## orthorhombic LaNiZnSi [Cmmm, #65], (100) surface plane, 10.4 Å thin film
GGA-PBEsol results
remark: doubtful: it includes the strain energy of another functional's geometry
surface energy γ: 1.5 J m⁻²

## tetragonal Mn2Al5 [P4/mbm, #127]
DFT-LDA results
density of electronic states g(E) within roughly 0.4 eV on either side of the Fermi level: 0.494 states/eV per atom
spin polarization near the Fermi level: -21.84 %
max. atomic spin moment ms: 2.261 μB

## hexagonal close-packed Ag, (11-20) surface plane, 7.2 Å thin film
BLYP results
work function Φ: 4.0 eV
experiment: Ag (phase not stated): work function = 4.26 eV (polycrystal, not well substantiated, photoelectric)

## Cr3Si-type Mo3Si, Si-site Ga, 1 out of 8
r2SCAN meta-GGA results
density of electronic states g(E) within roughly 0.4 eV on either side of the Fermi level: 0.460 states/eV per atom

## tetragonal KLiZnS2 [I-4m2, #119], (100) surface plane, 3.9 Å thin film
MS2 results
electron affinity: 1.9 eV

## CdBeSeTe [P3m1], Sb substituting for Te, 1 in 9
GGA-PBE results
remark: doubtful
total spin magnetic moment of the cell: 0.500 μB
max. atomic spin moment ms: 0.052 μB

## Be2Al3GaO8 [Pm]
GGA-PBEsol results
remark: doubtful: it includes the strain energy of another functional's geometry
mixing energy relative to BeGa2O4 and BeAl2O4 in the P21/m structure: 5.398 meV/atom

## MnP, (001)-oriented slab, ca. 9 Å thick, outermost phosphorus exchanged for boron
GGA-PBE results
work function Φ: 4.6 eV

## zincblende AlN, (110) surface plane, 12.4 Å thin film
r2SCAN meta-GGA results
ionisation energy: 5.8 eV
experiment: AlN (P63mc): ionisation energy = 9.5 eV (air-exposed epitaxial film, unchanged after sputter and anneal, synchrotron ARUPS)

## rhombohedral GeTiO3 [R-3, #148], isolated sheet, 1L nanosheet
GGA-PBEsol results
computed band-gap energy: 1.8 eV

## tetragonal CsTlClI [P4mm, #99]
HSE06@PBE results
computed band-gap energy: 3.2 eV

## rocksalt SnSe, (001) surface plane, 12.0 Å thin film
BLYP results
computed band-gap energy: 0.8 eV
experiment: bulk SnSe (Pnma): band gap = 0.85 eV (300 K, infrared absorption edge)

## wurtzite InAs, (10-10) surface plane, 11.2 Å thin film
GGA-PBEsol results
surface energy γ: 0.5 J m⁻²
experiment: InAs (F-43m): surface energy = 0.43 J/m² (single crystal, (110) face, indentation)

## trigonal In2SeS [P-3m1, #164], isolated sheet, N = 2 layers
r2SCAN+D4 results
computed band-gap energy: 1.6 eV

## rhombohedral InGaSeTe [R3m, #160]
PBE+D3(BJ) results
directional harmonic mean hole mass ⟨1/mh*⟩⁻¹: 0.124 m_0

## tetragonal Co2B [I4/mcm, #140], (101) surface plane, 7.9 Å thin film
GGA-PBEsol results
magnetic moment: 0.7 μB/atom